Au1 O2 Pd1 (P63/mmc), neutral gold on the palladium site, relative to the pure elements, supercell of 32 atoms by MACE-MPA-0 (machine-learned potential) -> defect formation enthalpy ΔHf 1.18 eV
P1 Sr2 (Fd-3m) by MS-B86bl (remark: doubtful: it includes the strain energy of another functional's geometry) -> E_form -0.93 eV/atom
Co1 Fe1 (Pmma) by MEAM (force field) -> volume per atom 11.6 Å^3/atom; vs experiment: Co1 Fe1 (Pm-3m): volume 11.66 Å³/atom (diffraction)
Al2 C4 Nb1 Ti5 (P3m1), neutral aluminum vacancy (next to 6 Al and 6 Ti), 48-site supercell by r2SCAN+SOC -> density of states N(E) averaged over approximately EF ± 0.4 eV 0.385 states/eV per atom
(110)-oriented Ag1 Al1 Zr1 surface (Cmcm), thickness t = 9.1 Å by GGA-PBEsol -> workfunction 3.38 eV
YTaO4 (I41md), (110) surface, 7.3 Å film by sX-LDA -> valence band maximum below the vacuum level 8.47 eV
Nb4 Pt1 (C2/m) by SOGGA -> density of states N(E) averaged over approximately EF ± 0.2 eV 0.837 states/eV per atom
Ag5 Cu3 (Pmm2), gold at the copper position (site 2 of 2), sublattice concentration 1/12 by GGA-PBEsol -> unit-cell parameter a 2.809 angstrom, unit cell dimension b 5.647 angstrom, c 7.525 angstrom, mean distance between the dopant and its 12 nearest neighbours 2.752 angstrom, volume change per atom 1.377 %